Calculated properties

Crystal	Space group	System	Method	Remark	Result	expt.
elpasolite ScNaCs2F6	-	-	r2SCAN+rVV10	-	density ρ 4.44 g/cm³; energy above the convex hull of competing phases -40 meV atom⁻¹; E_coh 4.86 eV per atom	-
TiK2O3	Pnma, no. 62	-	r2SCAN+rVV10	-	shear modulus G 15 GPa; elastic modulus 41 GPa	-
CdMg2SeS2	Cmc21, no. 36	Li_Cd center	the study of a defect in DD-RSH-CAM (with r2SCAN+rVV10's lattice and size correction)	-	DD-RSH-CAM donor transition level below the conduction band minimum 2.94 eV; E_A − E_VBM of the defect (DD-RSH-CAM) 1.34 eV; depth of the deepest CTL from the closest band edge (DD-RSH-CAM functional) 1.34 eV	-
AlFePa	C2/m, no. 12	(3 1 -1)-oriented surface, ISPIN = 1	r²SCAN	-	surface energy γ 1.48 J/m^2	-
Cd5Pd6Y	P2/m, no. 10	(0 0 1)-oriented surface	r²SCAN	-	r2SCAN molecular adsorption energy of H2S -0.35 eV	-
ZrMoO4	I41/amd	-	vdW-DF-cx	-	average volume per atom 10.4 A^3/atom	-
Ni2ZrY	P21/m, no. 11	(0 0 1)-oriented surface, ISPIN = 1	r²SCAN	-	E_vac − E_F 2.35 eV	-
Ir3NiSc4	I4/mmm, no. 139	(1 1 4)-oriented surface	r²SCAN	on (114), O next to Ni and Sc, H to Ir	r2SCAN dissociative adsorption energy of H2O (adjacent fragments) -2.94 eV	-
Ga3W(NO2)4(NO3)16	P1	(001) surface	r2SCAN+rVV10	perhaps lowered by a distortion	surface energy γ 0.17 J/m^2	-
NiHo2Si3	P6/mmm, no. 191	-	r²SCAN	-	average volume per atom 18.1 A^3/atom	-
Al16YSb15O48	R3, no. 146	-	HSE	-	calculated E_g 3.84 eV	-
Cu8Zn16Al7BS32	I-42m	-	B3LYP	-	ΔH_f -1.02 eV per atom	-
tetradymite-type Bi2Te2Se	R-3m	-	rev-vdW-DF2	-	calculated minimum direct energy gap 0.13 eV	band gap 0.3 eV (kawazulite, rhombohedral tetradymite-type, single crystal, 295 K, infrared reflectance with Kramers-Kronig analysis)
CoRh2O4	Fd-3m	-	r2SCAN, with the LDA for the positron	-	bulk positron lifetime 144.3 ps	-
AlMo	P4/nmm, no. 129	-	r²SCAN	-	ΔH_f -0.25 eV per atom	-
Ga4La3	Immm, no. 71	(0 0 1)-oriented surface	the study of adsorption in HSE06 (starting from r2SCAN's structures)	-	HSE06-calculated oxygen adsorption energy ΔE_O -1.53 eV	-